{"formula": "tetragonal N₂WZr", "sg": "P4/mmm, tetragonal", "case": "pressure: 4.5 GPa", "xc": "DFT-PBEsol", "lattice parameter a [angstrom]": 3.108, "c-axis lattice parameter [angstrom]": 4.393, "crystal density [g cm⁻³]": 11.86, "average nearest-neighbor distance [angstrom]": 2.197, "shortest center-to-vertex distance in the W coordination polyhedron [angstrom]": 2.197, "largest W–ligand distance in the first coordination shell [angstrom]": 2.198}
{"formula": "trigonal S₄SnV", "sg": "P3̄m1, trigonal", "case": "uniaxial strain ε = +1% along [11̄00]", "xc": "PBE+D3(BJ)", "lattice parameter a [angstrom]": 3.501, "c-axis lattice parameter [angstrom]": 11.20, "crystal density [g cm⁻³]": 4.188, "average nearest-neighbor distance [angstrom]": 2.471, "shortest center-to-vertex distance in the V coordination polyhedron [angstrom]": 2.411, "largest V–ligand distance in the first coordination shell [angstrom]": 2.422}
{"formula": "LiSiNO", "sg": "Pca21", "xc": "DFT-PBEsol", "lattice parameter a [angstrom]": 5.197, "unit-cell edge length b [angstrom]": 6.368, "c-axis lattice parameter [angstrom]": 4.750, "crystal density [g cm⁻³]": 2.748, "average nearest-neighbor distance [angstrom]": 1.720, "observed": "a = 5.199, b = 6.389, c = 4.74 Å (on the paper's own axes)"}
{"formula": "AsIn", "xc": "DFT-PBE", "lattice parameter a [angstrom]": 6.173, "crystal density [g cm⁻³]": 5.357, "average nearest-neighbor distance [angstrom]": 2.673, "shortest center-to-vertex distance in the In coordination polyhedron [angstrom]": 2.673, "largest In–ligand distance in the first coordination shell [angstrom]": 2.673, "observed": "a = 6.06 Å (cubic), density = 5672 kg/m³ (cubic -43m)"}
{"formula": "monoclinic B₄CoFePt₂", "sg": "Pm, monoclinic", "case": "(100) biaxial strain, ε = -0.8%", "xc": "DFT (LDA)", "lattice parameter a [angstrom]": 3.844, "unit-cell edge length b [angstrom]": 2.996, "c-axis lattice parameter [angstrom]": 6.246, "crystal density [g cm⁻³]": 12.66, "average nearest-neighbor distance [angstrom]": 1.946, "shortest center-to-vertex distance in the B coordination polyhedron [angstrom]": 1.800}
{"formula": "cubic Al₄Nd₆Ni₁₃", "sg": "Im3̄m, cubic", "xc": "DFT-PBE", "lattice parameter a [angstrom]": 9.153}
{"formula": "hexagonal MoSe₄Ti", "sg": "P6̄m2, hexagonal", "case": "uniaxial strain ε = -1.5% along [0001]", "xc": "PBE+D3(BJ)", "lattice parameter a [angstrom]": 3.359, "c-axis lattice parameter [angstrom]": 12.31, "crystal density [g cm⁻³]": 6.343, "average nearest-neighbor distance [angstrom]": 2.537, "shortest center-to-vertex distance in the Mo coordination polyhedron [angstrom]": 2.540, "largest Mo–ligand distance in the first coordination shell [angstrom]": 2.540}
{"formula": "trigonal BGaNP", "sg": "P3m1, trigonal", "case": "pressure: 1 GPa", "xc": "rev-vdW-DF2", "lattice parameter a [angstrom]": 2.589, "c-axis lattice parameter [angstrom]": 8.970, "crystal density [g cm⁻³]": 4.004, "average nearest-neighbor distance [angstrom]": 2.042, "shortest center-to-vertex distance in the P coordination polyhedron [angstrom]": 2.589, "largest P–ligand distance in the first coordination shell [angstrom]": 2.760}